costibite CoSbS (Pmn21): calculated and measured properties

Volume
- calculated, PBE: 17.25 Å³/atom
- calculated, optB88-vdW: 17.39 Å³/atom
- calculated, r²SCAN: 17.02 Å³/atom
- calculated, GAM: 17.5 Å³/atom
- calculated, HSE06: 16.85 Å³/atom
- calculated, PBEsol: 16.45 Å³/atom
- calculated, SevenNet-l3i5 (machine-learned potential): 17.22 Å³/atom
- calculated, PET-OMat-S (machine-learned potential): 17.2 Å³/atom
- calculated, MACE-MPA-0 (machine-learned potential): 17.05 Å³/atom
- calculated, LDA: 16.27 Å³/atom
- calculated, TM: 16.57 Å³/atom
- calculated, r²SCAN+rVV10: 16.83 Å³/atom
- calculated, HSE12s: 17.03 Å³/atom
- experiment: 17.15 Å³/atom (diffraction)

Density
- calculated, r²SCAN+rVV10: 7 g/cm³
- calculated, PBE: 6.83 g/cm³
- calculated, r²SCAN: 6.92 g/cm³
- calculated, PBEsol: 7.158 g/cm³
- experiment: 6.89 g/cm³ (costibite, calculated from X-ray cell)
- experiment: 6.87 g/cm³ (marcasite type, 298 K, ordered, mineral costibite, X-ray density)